DFT results

tetragonal Ga2AlBAs4 in P-42m was studied in GW (G0W0 from r²SCAN), where its theoretical smallest direct gap equals 1.664 eV.
Within M06-SX, NaSr2LaSe4 in P2/m (-1% biaxial strain in the (001) plane) is found to have a theoretical smallest direct gap of 2.436 eV.
Within HSE06 hybrid DFT, Cs5K3S2Se2 in Cm (+1.2% uniaxial strain along [100]) is found to have a theoretical smallest direct gap of 2.863 eV.
trigonal Ga4AlBAs6 in P3m1 was studied in r2SCAN meta-GGA, where its theoretical smallest direct gap equals 0.252 eV.
Within PBE0, monoclinic magnesium tungsten sulfide MgWS4 in P2/c (-4.5% biaxial strain parallel to (100)) is found to have a theoretical smallest direct gap of 1.387 eV.
Within DFT (PBEsol), rhombohedral yttrium lutetium aluminum sulfide Y2LuAlS6 in R3 (same cell size and shape as Y2ScAlS6) is found to have a theoretical smallest direct gap of 2.370 eV.
Within DFT-LDA, triclinic Au2Tl2I3Br5 in P1 (+1.5% biaxial strain parallel to (001)) is found to have a theoretical smallest direct gap of 0.444 eV.
Within DFT (PBEsol), rhombohedral ordered Mg0.5Zn0.5Se in R-3m is found to have a theoretical smallest direct gap of 0.633 eV.
Within HSE06 hybrid DFT, orthorhombic SrCa2SiCl2 in Immm (same cell size and shape as SrPb2SiCl2) is found to have a theoretical smallest direct gap of 0.307 eV.
Within HSE06 hybrid DFT, GaNbO4 in I-4 (+1% uniaxial strain along [110]) is found to have a theoretical smallest direct gap of 6.557 eV.
SiGe in Fmmm was studied in HSE06 hybrid DFT, where its theoretical smallest direct gap equals 0.782 eV.
Within DFT (PBEsol), orthorhombic copper indium gallium oxide Cu2InGaO4 in Pnnm is found to have a theoretical smallest direct gap of 0.634 eV.
ZnCdGa4O8 in C2/m (+1.2% shear strain between [001] and [010]) was studied in GW (G0W0 from PBEsol), where its theoretical smallest direct gap equals 2.565 eV.
Experimentally, MgAl2S4 (Pnma) has a band gap of 4.14 eV (single crystal, 300 K, optical energy gap). Within MS2, tetragonal magnesium aluminum sulfide MgAl2S4 in P-42m is found to have a theoretical smallest direct gap of 3.645 eV.
Within B1WC, Si3Ge7 in R3m is found to have a theoretical smallest direct gap of 1.256 eV.
rhombohedral ZnAlAsS in R3m was studied in LC-ωPBE, where its theoretical smallest direct gap equals 6.970 eV.
rhombohedral MgGa2GeO6 in R3 (same cell size and shape as MgGa2SnO6) was studied in HSE06 hybrid DFT, where its theoretical smallest direct gap equals 4.314 eV.
Experimentally, SrZnO2 (Pnma) has a band gap of 3.95 eV (nanostructure, optical absorption edge). Within HSE06 hybrid DFT, trigonal strontium zinc oxide SrZnO2 in P3_121 is found to have a theoretical smallest direct gap of 3.865 eV and a hole mass (harmonic mean over directions) of 2.524 m_e.
Within HSEsol+SOC, orthorhombic Ca2Zn3Se4Te in Imm2 is found to have a theoretical smallest direct gap of 1.766 eV.
NaLuS2 in R-3m (+3% biaxial strain in the (0001) plane, other dimensions held) was studied in HSE06 hybrid DFT, where its theoretical smallest direct gap equals 4.368 eV.
CdBi2Te2Se2 in C2 (on the lattice of CdIn2Te2Se2) was studied in WC, where its theoretical smallest direct gap equals 0.789 eV.
cubic rubidium barium mercury antimonide RbBaHgSb in F-43m (same cell size and shape as KBaHgSb) was studied in DFT (PBEsol), where its theoretical smallest direct gap equals 1.101 eV.
Within rSCAN, monoclinic Ba2CaGeTe4 in P2/m (same cell size and shape as Ba2CaSnTe4) is found to have a theoretical smallest direct gap of 2.029 eV.
Within HSE06 hybrid DFT, Lu3TaO7 in C2221 (on the lattice of La3TaO7) is found to have a theoretical smallest direct gap of 5.085 eV.